| crystal | space group | system | method | remark | result | lab value |
|---|---|---|---|---|---|---|
| RuRhAl12 | Amm2 | - | r2SCAN | - | D(E) averaged from about 0.4 eV below to about 0.4 eV above EF 0.293 states/eV per atom | - |
| Pd5Sn7 | I4mm, No. 107 | Sn-site In (site 2 of 3), 1 out of 21 | HSE06 | - | substitution energy -0.34 eV | - |
| TaNb4 | I4/m | (001) surface, 9.8 Å film | HSE12s | - | work function 3.52 eV | - |
| Cd4AlZn7S12 | Cm, No. 8 | two solute atoms near each other | BEEF-vdW | doubtful: it includes the strain energy of another functional's geometry | pair association energy (negative favors association) 0.259 eV | - |
| barium manganese niobate | P-3m1, No. 164 | - | PBEsol | - | largest local spin magnetic moment μ_spin 4.169 Bohr magnetons | ordered moment = 4.91 μB (for Mn, 1.5 K, neutron powder diffraction) |
| GeSiO4 | P-421m | neutral Ge-on-Si antisite, 24-atom cell, from the pure elements | PBEsol | - | E_f 3.01 eV | - |
| Sc2SnN | - | (11-20)-oriented slab, ~10 Å thick, indexed on the ordered crystal's axes | WC | - | D(E) averaged from about 0.2 eV below to about 0.2 eV above EF 0.473 states/eV per atom | - |
| CrB-type NbB | Cmcm | Pt substituting for Nb, 1 in 14 | HSE06 | - | D(E) averaged from about 0.4 eV below to about 0.4 eV above EF 0.243 states/eV per atom | - |